{"formula": "Co2GeSi", "sg": "P21", "case": "(001) surface, 9.0 Å film", "xc": "SevenNet-0 (machine-learned potential)", "E_surf [J/m^2]": 1.40}
{"formula": "ordered ScIn0.5Ga0.5O3", "sg": "No. 146", "case": "Cd substitutional on Ga, 1 in 4", "xc": "DFT-PBEsol", "energy of substitution [eV]": 3.87}
{"formula": "PtAu3", "sg": "No. 12", "xc": "DFT-PBEsol", "calculated bandgap [eV]": 0.00}
{"formula": "α-Ti", "sg": "P63/mmc", "case": "(0001) surface, 13.9 Å film", "xc": "PW91", "electronic DOS in a window of about ±0.2 eV centered on the Fermi energy [states/eV per atom]": 1.519}
{"formula": "VSe2", "sg": "P-3m1", "case": "sheet, 4 layers", "xc": "DFT-r2SCAN", "remark": "not the ground state", "electronic DOS in a window of about ±0.2 eV centered on the Fermi energy [states/eV per atom]": 0.422, "DOS spin polarization near E_F [%]": 46.25, "maximum site-projected spin moment [Bohr magnetons]": 1.153}
{"formula": "ordered Al0.25In0.75P", "sg": "No. 215", "case": "neutral Al antisite on the P site, 32-atom cell", "xc": "DFT-PBEsol", "remark": "doubtful: the moment doesn't fit the electron count, so bands are partly filled on this k-mesh", "net spin magnetization integrated over the cell [Bohr magnetons]": 0.879, "maximum site-projected spin moment [Bohr magnetons]": 0.060}
{"formula": "Li5Bi", "sg": "No. 155", "case": "neutral Bi monovacancy, 24-atom cell", "xc": "SCAN", "electronic DOS in a window of about ±0.4 eV centered on the Fermi energy [states/eV per atom]": 0.396}
{"formula": "ZrTaC2", "sg": "Pmm2", "case": "neutral Ta-on-Zr antisite (site 1 of 3), 24-atom cell, from the pure elements", "xc": "PET-OMAD-S (machine-learned potential)", "E_form [eV]": 0.63}
{"formula": "ScNbRu2Si2", "sg": "No. 31", "xc": "DFT-PBE", "volume per atom [Å^3/atom]": 15.4}
{"formula": "AlCl3", "case": "neutral Cl monovacancy in a sheet, 32-atom cell, Al-rich", "xc": "DFT-r2SCAN", "E_form [eV]": 1.83}
{"formula": "Ge2BiSbTe5", "sg": "No. 8", "xc": "DFT-PBE", "volume per atom [Å^3/atom]": 32.9}
{"formula": "ordered Mg0.5Cd0.5Se0.75Te0.25", "sg": "No. 156", "case": "(11-20) slab, 11.0 Å film", "xc": "r2SCAN+D3(BJ)", "remark": "doubtful: it includes the strain energy of another functional's geometry", "E_surf [J/m^2]": 0.45}
{"formula": "BaCd2Sb2", "sg": "No. 164", "xc": "DFT-PBEsol", "lattice parameter along the a axis [Å]": 4.777, "cell length c [Å]": 7.995, "density ρ [g/cm3]": 6.365, "average distance from each atom to its closest neighbor [Å]": 2.998, "shortest interatomic distance [Å]": 2.880, "expt.": "a = 4.77, c = 8.08 Å (single crystal, single-crystal X-ray diffraction)"}
{"formula": "ordered ZnSe0.25S0.75", "sg": "No. 215", "xc": "DFT-PBEsol", "volume per atom [Å^3/atom]": 20.0}
{"formula": "ordered Cd0.2Zn0.8Se", "sg": "No. 119", "xc": "DFT (LDA)", "lattice parameter along the a axis [Å]": 3.997, "cell length c [Å]": 28.48, "density ρ [g/cm3]": 5.613, "average distance from each atom to its closest neighbor [Å]": 2.438, "shortest interatomic distance [Å]": 2.417}
{"formula": "w-BN", "case": "Al substitutional on B, 1 in 24", "xc": "DFT-PBEsol", "calculated largest E_g near the Fermi energy [eV]": 5.047, "calculated energy gap between occupied and unoccupied states [eV]": 5.047, "expt.": "undoped BN (phase not stated): band gap 6.4 eV (300 K, indirect)"}